CdZn2S2Se (P3m1, no. 156), (0001) plane strained biaxially by +2.4% by PBEsol → perpendicular strain ε⊥ along the (0001) normal -1.635 %
CsCl-type TlI (Pm-3m) by PBE0 → calculated band gap Eg 2.5 eV [experiment: TlI (Cmcm): band gap = 2.79 eV]
zinc-blende GaN (F-43m), +0.75% biaxial strain in the (001) plane by PBE → density ρ 5.868 g/cm^3, mean NN distance 1.974 Å, shortest N–X distance (X in the first shell) 1.974 Å, distance from N to its farthest first-shell neighbor 1.974 Å, perpendicular strain ε⊥ along the (001) normal -0.783 % [experiment: unstrained GaN (zincblende, F-43m): density = 6.095 g/cm³]
zincblende indium phosphide (F-43m, no. 216), (110) plane strained biaxially by +1.2% by Vashishta (force field) → volume per atom 26 Å³ per atom [experiment: unstrained InP (F-43m): volume = 25.27 Å³/atom (diffraction)]
K2CoSi2O6 (C222_1, no. 20) by r2SCAN → calculated lowest unoccupied minus highest occupied band energy on the Brillouin-zone sampling grid (can exceed the band gap, 0 if smaller than 0.1 eV) 2.20 eV
MnBr2 (C2/m), at 1.5 GPa by rev-vdW-DF2 → lattice parameter a 6.538 Å, b-axis length 3.776 Å, c-axis length 6.005 Å, density ρ 4.811 g/cm^3, mean NN distance 2.653 Å, shortest Mn–X distance (X in the first shell) 2.653 Å [experiment: MnBr2 (hexagonal, P-3m1) at ambient pressure: density = 4.38 g/cm³]
Ba2NF (P-3m1, no. 164), (0001) plane strained biaxially by +4.5% by PBE → CBM effective mass 0.31 m₀
MgAl3 (Cmmm) by PET-OMat-S (machine-learned potential) → bulk elastic modulus 58 GPa